Simulation summary

Formula, Symmetry, Case, Functional, Remark, Result, experiment
CaYPS, R3m, -, r²SCAN, -, E_form -2.09 eV/atom, -
YHfNi4Ga2, P-6m2, -, SOGGA, -, V/N 14.7 A^3/atom, -
LiLa2CuO2S2, P-4m2, (100)-plane biaxial strain: -1.6%, evGW0@r2SCAN, -, "calculated direct gap E_g,dir 3.685 eV", -
HfRuFe4, F-43m, -, HSE, -, minimum optical phonon frequency ω_min at the Γ point (imaginary modes negative) 143.8 cm⁻¹, -
Y2ZnFe3 intermetallic, R-3m, -, HISS, -, electronic density of states near the Fermi level (within about 0.2 eV) 0.485 states/eV per atom; spin polarization near the Fermi level 7.63 %; highest spin moment of any atom 3.153 Bohr magnetons, -
calcium arsenide, P-3m1, -, BEEF-vdW, doubtful: it relaxed to a cell whose proportions differ from the given one's by over 8%, V/N 29.4 A^3/atom, -
SrGa2Ge2O8, P-3, -, GGA-PBEsol, -, V/N 15.2 A^3/atom, SrGa2Ge2O8 (P21/c): volume 14.68 Å³/atom (diffraction)
Ir4Cu3 intermetallic, R3, -, HSE, -, electronic density of states near the Fermi level (within about 0.2 eV) 0.676 states/eV per atom, -